At the DFT (LDA) level, Cs2Sn2Cl3Br3 (P4mm) (-0.8% biaxial strain in the (110) plane) shows an electron band mass of 0.30 m_e.
According to DFT-PBEsol, bismite (Bi₂O₃) (biaxially strained by +1.5% in the (010) plane) has an electron band mass of 0.81 m_e.
According to LAK, ScAlO₃ (No. 146) (62% unlike-species pairs, R3 ordering) has an electron band mass of 3.55 m_e.
According to SCAN, ordered Sc₀.₆Ga₀.₄N (No. 166) (lattice parameters set to Sc₃In₂N₅ values) has an electron band mass of 0.52 m_e.
According to PBE+D3, ordered In₀.₂₅Al₀.₇₅P₀.₅As₀.₅ (No. 160) (under 1 GPa pressure) has an electron band mass of 0.34 m_e.
At the DFT-PBE level, 4H-ZnS (No. 186) (biaxially strained by -1.5% in the (0001) plane) shows an electron band mass of 0.17 m_e. In the lab, unstrained ZnS (F-43m) shows an electron mass of 0.2 m_e (infrared cyclotron resonance in pulsed fields).
According to PBE+D3(BJ), ordered W₀.₂₅Mo₀.₇₅S₂ (No. 187) (uniaxial strain ∥ [112̄0]: -0.75%) (remark: doubtful) has an electron band mass of 0.58 m_e.
At the DFT-PBE level, ordered Sc₀.₂₅Ga₀.₂₅Al₀.₅N (No. 8) (under 5 GPa pressure) shows an electron band mass of 0.29 m_e.